Computed values

[r2SCAN+D3(BJ)-ATM] (001) CsVSe2 surface in #15, 10.6 Å thick film: maximum spin magnetic moment on a single atom = 1.943 Bohr magnetons
[LDA] (100) Co2AgCu surface in #139, 8.9 Å thick film: maximum spin magnetic moment on a single atom = 1.820 Bohr magnetons
[vdW-DF2] Ca2Cr2O5 in #8 (remark: not the ground state): maximum spin magnetic moment on a single atom = 2.695 Bohr magnetons
[HSE06] CoTeO3 in #62 (remark: not the ground state): maximum spin magnetic moment on a single atom = 2.710 Bohr magnetons
[rev-vdW-DF2] ordered CaSe0.5Te0.5 in #123, neutral Ca vacancy defect (next to 2 Se and 4 Te), 32-atom host supercell: maximum spin magnetic moment on a single atom = 0.000 Bohr magnetons
[HISS] VSe5, two-dimensional crystal: maximum spin magnetic moment on a single atom = 1.599 Bohr magnetons
[PBEsol] NiTa2O6 in P42/mnm: maximum spin magnetic moment on a single atom = 1.560 Bohr magnetons [observed: ordered moment = 1.93 μB (tri-rutile, for Ni, 2 K, neutron powder diffraction)]
[r2SCAN] (10-10) BaCoO2 surface in #152, 6.6 Å thick film: maximum spin magnetic moment on a single atom = 2.432 Bohr magnetons
[PBEsol+D3(BJ)-ATM] C15 PuAl2: maximum spin magnetic moment on a single atom = 4.789 Bohr magnetons
[r2SCAN+D3(BJ)-ATM] CuZrBr6 in #5: maximum spin magnetic moment on a single atom = 0.489 Bohr magnetons
[r2SCAN+rVV10] Sr2CoZnO2Se2 in Cm: maximum spin magnetic moment on a single atom = 2.276 Bohr magnetons
[LDA] (001) wolframite-type FeVO4 surface in #13, 9.5 Å thick film (remark: not the ground state): maximum spin magnetic moment on a single atom = 3.625 Bohr magnetons